rhombohedral MgGeO₃ (R3̄c, rhombohedral)
functional: r2SCAN
B0: 108 GPa
lab value: MgGeO3 (ilmenite structure, R-3): bulk modulus = 187 GPa (isothermal, pressure derivative assumed 4, static compression)

ScRhP (P4/nmm)
functional: r2SCAN
B0: 160 GPa

TiNbMn3Al (P63mc)
functional: r2SCAN
B0: 94 GPa

Ti7Co5B6 (P6/mmm)
functional: r2SCAN
B0: 192 GPa

SrFe4Sb12 (Im-3)
functional: r2SCAN
B0: 62 GPa
lab value: bulk modulus = 91 GPa (filled skutterudite, 300 K, high-pressure synchrotron powder XRD)

orthorhombic Ba₃BiAs (Pnma, orthorhombic)
functional: r2SCAN+rVV10
B0: 27 GPa

orthorhombic CaMnO₃ (Pnma, orthorhombic)
functional: r2SCAN
B0: 199 GPa
lab value: bulk modulus = 195 GPa (orthorhombic perovskite, 300 K, synchrotron powder XRD in diamond anvil cell)

BaLu2Se4 (Pnma)
functional: r2SCAN
B0: 58 GPa

rhombohedral CsSbTe₂ (R3̄m, rhombohedral)
functional: r2SCAN+rVV10
B0: 30 GPa

orthorhombic Mg₂BeSi₃N₆ (Pna2₁, orthorhombic)
functional: r2SCAN
B0: 197 GPa

tetragonal MoSbO₄ (P4̄2₁m, tetragonal)
functional: r2SCAN+U
B0: 208 GPa

monoclinic Ta₄Ni₃PtB₄ (Pm, monoclinic)
functional: r2SCAN
B0: 292 GPa